{"compound": "ReLi2Cl6", "space_group": "R-3", "method": "HSE06@PBE", "remark": "not the ground state", "calculated band gap [eV]": 2.66}
{"compound": "CsCl-type NiAl", "observed": "shear modulus 76 GPa, Young's modulus 206 GPa (B2), C11 204.6 GPa (single crystal), C12 143.2 GPa (single crystal)", "method": "PBE", "density of states within about 0.2 eV of the Fermi level [states/eV per atom]": 0.421, "mean Fermi velocity [10⁵ m/s]": 7.318, "shear modulus (Hill average) [GPa]": 72.90, "Young's modulus (Hill average) [GPa]": 189.7, "elastic constant C11 [GPa]": 206.2, "elastic constant C12 [GPa]": 135.4}
{"compound": "CoAl", "space_group": "C2/m", "system": "+1% biaxial strain in the (010) plane", "method": "PBE", "longest distance from Co to its first shell of neighbours [Å]": 3.062, "strain normal to the (010) plane [%]": -0.730}
{"compound": "ordered Mg0.5Zn0.5O", "space_group": "I-42d", "method": "PBE+D3", "volume [Å³/atom]": 12.2}
{"compound": "Au3Ga3Se5Te", "space_group": "Cm", "system": "on the lattice of In3Ga3Se5Te", "method": "PBE+D3(BJ)", "mean distance to the nearest neighbour [Å]": 2.472, "mean distance from the Au site to its 4 nearest neighbours [Å]": 2.624}
{"compound": "orthorhombic La2Ti2O7", "space_group": "Cmc21", "system": "+1.2% shear strain between [010] and [100]", "observed": "unstrained La2Ti2O7 (monoclinic perovskite, P21): band gap 3.8 eV", "method": "r2SCAN+SOC", "calculated smallest direct gap [eV]": 3.385}
{"compound": "SbFeO3", "space_group": "R3c", "system": "+1% biaxial strain in the (0001) plane", "method": "revTPSS", "largest spin moment on one atom [μB]": 3.770}
{"compound": "Ti5C2N3", "space_group": "R-3m", "system": "+2% biaxial strain in the (0001) plane", "method": "PBEsol", "strain normal to the (0001) plane [%]": -1.094}
{"compound": "Pb3Se2Te", "space_group": "I4/mmm", "method": "HSE06", "calculated smallest direct gap [eV]": 0.673}
{"compound": "ordered Cd0.8Hg0.2S", "space_group": "P3m1", "method": "Stillinger-Weber (force field)", "lowest optical phonon at the zone centre (negative if imaginary) [cm⁻¹]": 24.54}
{"compound": "ordered Sr0.5Ca0.5TiO3", "space_group": "I-42m", "method": "PBE", "calculated smallest direct gap [eV]": 2.281}
{"compound": "VSe2", "system": "free-standing 2D crystal, on the lattice of TaSe2", "method": "PBE", "calculated band gap [eV]": 0.00}